hybrid DFT (HSE06) predicts that the neutral Mg self-interstitial (Mg_{i}) in trigonal ZnHgMgS3 (P3m1, trigonal) (48-atom cell, from the pure elements) (remark: doubtful: it includes the strain energy of another functional's geometry) has a formation energy E_f of 0.60 eV.
HISS gives the (110) surface of Ba3LaS4 (P2/c) (11.1 Å film) an electron work function of 1.27 eV.
PET-OMAD-S (machine-learned potential) gives the neutral Y vacancy (VY) (15-fold site) in hexagonal Y5Sb3 (P6_3/mcm, hexagonal) (32-atom cell, Sb-rich) a formation energy E_f of 0.54 eV.
hybrid DFT (HSE06) predicts that the (010) surface of InGaAlP3 (Cc) (11.9 Å film) has a calculated Eg^dir of 2.406 eV.
LDA+U predicts that Pb substituting for B (PbB) in hexagonal boron nitride (1 in 24) has a net spin magnetisation per cell of 1 μ_B and a maximum spin magnetic moment on a single atom of 0.131 μ_B.
DFT (r2SCAN) predicts that a neutral P-on-Al antisite (site 5 of 5) in InAl5N5P (P3m1) (48-atom cell) has a density of states N(E) averaged over approximately EF ± 0.4 eV of 0.050 states/eV per atom.
DFT (r2SCAN) gives the (1 0 0) orthorhombic ordered PbS0.6Se0.2Te0.2 surface (Imm2, orthorhombic) (4.3 Å film) a surface energy of 0.21 J/m².
hybrid DFT (HSE06) gives Se substituting for S (next to 3 Ba, 2 Ca and 1 Sr) in Ba2SrCaS4 (P2/m) (12.5% Se) a unit-cell edge length a of 7.552 Å, a cell parameter along the b axis of 4.356 Å, a lattice parameter c of 7.579 Å, an average distance from the impurity site to the 6 nearest atoms of 3.125 Å and a volume change per atom of 1.430 %.
DFT (PBEsol) predicts that a neutral B interstitial defect (B_{i}) in tetragonal InAu5Ge (P4/mmm, tetragonal) (28-atom cell, from the pure elements) has a formation energy E_f of 1.69 eV.
hybrid DFT (HSE06) predicts that orthorhombic ordered Sn0.5Si1.5GeC (Fmm2, orthorhombic) (remark: doubtful) has a density of states N(E) averaged over approximately EF ± 0.4 eV of 0.205 states/eV per atom.
revTPSS gives hexagonal Ti6Si2C (P-62m, hexagonal) a calculated bandgap energy of 0.00 eV.
DFT (r2SCAN) gives tetragonal Au17FeTi9 (I4mm, tetragonal) a unit-cell edge length a of 10.25 Å and a lattice parameter c of 8.524 Å.
r2SCAN+rVV10 predicts that the neutral P vacancy (VP) (site 1 of 3) in tetragonal Ni3RuY2P4 (P-4m2, tetragonal) (30-atom cell) has a density of states N(E) averaged over approximately EF ± 0.4 eV of 0.483 states/eV per atom.
hybrid DFT (HSE06) predicts that Ag substituting for Sn (AgSn) in scrutinyite-type tin(IV) oxide (1 in 8) has a calculated largest energy gap near the Fermi level of 1.432 eV, a calculated energy separation between the highest filled and lowest empty states of 1.432 eV, a net spin magnetisation per cell of 1 μ_B and a maximum spin magnetic moment on a single atom of 0.351 μ_B. When SnO2 (Pbcn) is measured, the band gap is 3.74 eV (film, optical transmission).
r2SCAN+rVV10 gives the neutral Si vacancy (VSi) (next to 1 Ge and 3 Si) in orthorhombic ordered Ge0.25Si0.75 (Pmmn, orthorhombic) (32-atom cell, Si-rich) a formation energy E_f of 3.94 eV.
DFT (r2SCAN) predicts that the (0 1 0) orthorhombic Ba2Se3 surface (Cmc2_1, orthorhombic) (8.8 Å film) (remark: doubtful: it includes the strain energy of another functional's geometry) has a surface energy of 0.32 J/m².
DFT (PBEsol) gives hexagonal PbMgSSe (P-6m2, hexagonal) a conduction-band effective mass of 0.69 m0.
r2SCAN+D3(BJ)-ATM gives the neutral Zr vacancy (VZr) in a sheet of SnZrS4 (36-atom cell) (remark: doubtful) a valence band maximum below the vacuum level of 6.63 eV.
MACE-MPA-0 (machine-learned potential) predicts that cubic ZnCu6O8 (Fm-3m, cubic) has a formation enthalpy of -0.81 eV atom⁻¹.
DFT (r2SCAN) gives monoclinic PdIr2Y4 (C2/m, monoclinic) a V/N of 22.8 Å³/atom.
hybrid DFT (HSE06) gives the neutral Pd vacancy (VPd) (11-fold site) in hexagonal Pd6SrSb4 (P-6m2, hexagonal) (33-atom cell, from the pure elements) (remark: doubtful: it includes the strain energy of another functional's geometry) a formation energy E_f of 1.44 eV.
r2SCAN+SOC gives the (11-20) trigonal Al2WV3C2 surface (P3m1, trigonal) (7.3 Å film) a density of states N(E) averaged over approximately EF ± 0.2 eV of 0.536 states/eV per atom.
HSEsol predicts that P substituting for S (PS) (site 1 of 3) in a sheet of Nb2FeS6 (1 in 18) (remark: doubtful: this k-mesh is coarse for a metal) has an electron work function of 5.74 eV.
DFT (r2SCAN) gives the (100) surface of Ni4Al (Imma) (7.6 Å film) a density of states N(E) averaged over approximately EF ± 0.2 eV of 0.873 states/eV per atom, a spin polarization P close to the Fermi level of -51.34 % and a maximum spin magnetic moment on a single atom of 0.672 μ_B.